Ta5MoN6 [No. 174], neutral Mo on the Ta site (Mo_Ta) (site 3 of 4), 36-atom supercell, elemental reference states by r2SCAN+D3(BJ) -> formation energy 2.49 eV
Sc4GeO8 [C2/m], (110) surface, 8.9 Å film by r2SCAN -> surface energy 1.52 J/m2
ordered Mg0.5Zn0.5Se [No. 122], In-for-Mg substitution (In_Mg), on 1 of 8 sublattice sites by PBEsol -> substitution energy 2.28 eV
B2 ScPt [Pm-3m], (110) surface, 13.8 Å film by r2SCAN+SOC (remark: doubtful: it includes the strain energy of another functional's geometry) -> surface energy 1.24 J/m2
ThNCl [P4/nmm], (100) surface, 12.1 Å film by r2SCAN+D3(BJ)-ATM -> calculated band gap 2.91 eV [experimental value: bulk ThNCl (P4/nmm): band gap 3.79 eV (UV-vis diffuse reflectance)]
V5S8 [No. 12] by PBEsol+DMFT -> largest lasting moment of a d shell in the paramagnet 2.122 μB, largest instantaneous moment of a d shell 2.499 μB
Ba2OsInO6 [Fm-3m] by PBEsol (remark: not the ground state) -> largest spin moment on one atom 1.485 μB
Zr6RhSn [No. 200], neutral Zr on the Sn site (Zr_Sn), 32-atom simulation cell by r2SCAN -> mean outward shift of the defect site's first shell of neighbours -0.006 Å, largest shift of a host atom 0.028 Å
L21 TiNi2Sn, Hf-for-Ti substitution (Hf_Ti), on 1 of 8 sublattice sites by HSE03 -> density of states within about 0.4 eV of the Fermi level 0.424 states/eV per atom
post-perovskite MgGeO3 [No. 63] by r2SCAN+D3(BJ)-ATM -> calculated widest gap near the Fermi level 3.745 eV, calculated gap between filled and empty levels 3.745 eV [experimental value: MgGeO3 (Pbca): optical gap 5.68 eV (polycrystal, 295 K, diffuse reflectance)]
Ge2Si5C [No. 82] by PET-MAD-S 1.6 (machine-learned potential) -> formation energy 0.10 eV/atom
BaPd2Ga [No. 59], neutral vacant Ba site (Va_Ba), 32-atom simulation cell by HSE06 -> density of states within about 0.4 eV of the Fermi level 0.341 states/eV per atom
La3Ni2Si3 [Cmcm] by r2SCAN+rVV10 -> formation energy -0.75 eV/atom
TaWCo6 [No. 25] by HSE06 -> magnetic moment 0.84 μB/atom
Gd3CoAlS7 [No. 173], neutral vacant S site (Va_S) (site 3 of 3), 24-atom simulation cell by HSE06 -> calculated widest gap near the Fermi level 1.039 eV, calculated gap between filled and empty levels 1.039 eV, net spin moment of the cell 44 μB, largest spin moment on one atom 7.018 μB
Na3AuO2 [No. 136] by r2SCAN -> volume 17.7 Å³/atom [experimental value: volume 17.97 Å³/atom (diffraction)]
(010)-oriented BeZn3SeTe3 surface [No. 8], 8.3 Å thick film by vdW-DF3-opt1 -> ionization potential 5.53 eV
Mg4Hf2Zr2Cu3AgIn4 [No. 35] by r2SCAN -> formation energy -0.10 eV/atom
Pt4Ni3Sn [No. 139] by r2SCAN (remark: doubtful; without LO-TO splitting) -> highest zone-center phonon 242 cm-1
ordered W0.5Mo0.5Ge2 [No. 65], neutral vacant Ge site (Va_Ge) (next to 5 Ge, 3 Mo and 2 W), 36-atom supercell, elemental reference states by BLYP (remark: doubtful: it includes the strain energy of another functional's geometry) -> formation energy -0.08 eV
SrCa2N2 [No. 164] by LDA -> hole mass (harmonic mean over directions) 1.440 m_e
spinel ZnGa2O4 by TASK -> calculated widest gap near the Fermi level 4.334 eV, calculated gap between filled and empty levels 4.334 eV
(10-10)-oriented Ta5Mo surface [No. 164], 12.0 Å thick film by r2SCAN+SOC (remark: doubtful: it includes the strain energy of another functional's geometry) -> surface energy 3.11 J/m2
PtAuGa2 [P-3m1], neutral Ga vacancy, 36-atom cell by r2SCAN -> density of states within about 0.4 eV of the Fermi level 0.325 states/eV per atom